Computed values

[r2SCAN] CdPt2Sc (P4/mmm): bulk modulus = 153 GPa
[r2SCAN+rVV10] C3H9ClSi (P2_1/m), under 1 GPa (remark: doubtful): hole mass (harmonic mean over directions) = 1.687 m_e
[rev-vdW-DF2] Cu2Ca3O4Cl2 (I4/mmm): theoretical band gap = 0.00 eV; vs experiment: band gap 1.4 eV (single crystal, 77 K, scanning tunnelling spectroscopy)
[PBEsol] Ta3Ti4Nb2 (P-3m1), at the lattice parameters of Nb2Ti4Mo3: density of states within about 0.2 eV of the Fermi level = 1.620 states/eV per atom